First-principles data

formula	symmetry	case	experiment	functional	remark	result
WFeNi6	P4/mmm	-	-	PET-OMat-S (machine-learned potential)	-	V/N 11.5 A^3/atom
AlGeHf	#63	+0.75% (001) biaxial strain	-	r2SCAN	-	largest Hf–ligand distance in the first coordination shell 3.319 Å; out-of-plane strain normal to (001) -0.672 %
K₂N₆TaZr	#139	-	-	PBEsol	-	calculated energy gap 0.00 eV
Co5Si3	Cmmm	on the lattice of Co5Ge3	-	PBEsol	-	density of states within about 0.2 eV of the Fermi energy 0.646 states/eV per atom; spin polarisation in the vicinity of the Fermi level -3.06 %; highest spin magnetic moment among all atomic sites 0.471 μB; E_MAE (easy axis > 0) 0.013 meV per atom; E_MCA/V (easy axis positive) 0.189 MJ/m³; orbital magnetic moment μL of the most magnetic species 0.010 μB
HfSSe	#186	-	-	DD-RSH-CAM	-	calculated energy gap 1.46 eV
BiMgSc	#129	-	-	HSE06	doubtful: it includes the strain energy of another functional's geometry	E_form -0.47 eV/atom
CuNi₂Zr₂	#15	-	-	PET-OMat-S (machine-learned potential)	-	compression modulus 140 GPa
Br₅ClCs₂Zr	#107	-	-	OFR2	-	V/N 34.0 A^3/atom
Co₂FeGa₃	#123	+3% (001) biaxial strain	-	r2SCAN	doubtful: the average over energy may be far from the value at the Fermi level itself, and can even change the other way	density of states within about 0.2 eV of the Fermi energy 0.631 states/eV per atom
ZrAu2Al	Fm-3m	-	-	TM	-	V/N 17.8 A^3/atom
Al₃O₂SY₉	#164	[0001] axis strained uniaxially by -0.75%	-	r2SCAN	-	calculated energy gap 0.00 eV
Bi₄GeSe₇	#164	-	-	r2SCAN+rVV10	-	effective mass of electrons 0.16 m_0
CuGe4Se3Te2	I4mm	-	-	r2SCAN	-	unit-cell parameter a 3.995 Å; c lattice constant 29.12 Å; ρ_calc 6.046 g/cc; ⟨dNN⟩ 2.603 Å; minimum first-shell distance around Cu 2.651 Å; largest Cu–ligand distance in the first coordination shell 2.840 Å
Li2CdPbO4	Imma	Imma order with 46% unlike pairs	-	r2SCAN0	doubtful: it includes the strain energy of another functional's geometry	energy relative to the P2/m ordering 10.61 meV per atom
Co₄LaSi	#65	-	-	LDA	-	density of states within about 0.2 eV of the Fermi energy 1.650 states/eV per atom; spin polarisation in the vicinity of the Fermi level -64.59 %; highest spin magnetic moment among all atomic sites 0.810 μB
CoHfSi₂Ta	#119	-	-	PBEsol	-	E_form -0.16 eV/atom
Co₂FePb	#225	-	-	SevenNet-0 (machine-learned potential)	-	V/N 14.0 A^3/atom
CoNb₂Zn	#123	-	-	LDA	doubtful: it includes the strain energy of another functional's geometry	E_form -0.07 eV/atom
PtZrSnSe6	P312	on the lattice of HfZrSnSe6	-	HSE06	-	calculated smallest direct gap 1.461 eV
YPd5Se	P4/mmm	on the lattice of YPd5Te	-	r2SCAN	-	reflectivity at 589 nm 49.35 %; real part of the complex refractive index at 589 nm 2.928; optical extinction coefficient at a wavelength of 589 nm 2.774; real part of the complex refractive index at 193 nm 1.276; optical extinction coefficient at a wavelength of 193 nm 1.616
wurtzite ZnTe	P63mc	+1.5% biaxial strain in the (11-20) plane	ZnTe (P63mc): band gap = 2.3 eV (nanostructure, micro-photoluminescence of single nanowires at room temperature)	HSEsol	-	calculated energy gap 1.85 eV
C₈H₆N₂O₂Se₄	#2	+1.6% (100) biaxial strain	-	r2SCAN+D3(BJ)	-	V/N 13.3 A^3/atom
C₂₆H₁₀F₂N₄S₂	#2	at 1 gigapascals	-	HLE17	-	calculated smallest direct gap 0.442 eV
Co₉CrV₂	#123	-	-	MACE-MPA-0 (machine-learned potential)	-	Voigt–Reuss–Hill shear modulus 121.0 GPa; Young's modulus (Voigt–Reuss–Hill average) 306.2 GPa; stiffness matrix element C11 327.8 GPa; stiffness matrix element C12 161.4 GPa; stiffness matrix element C13 162.3 GPa; stiffness matrix element C33 326.7 GPa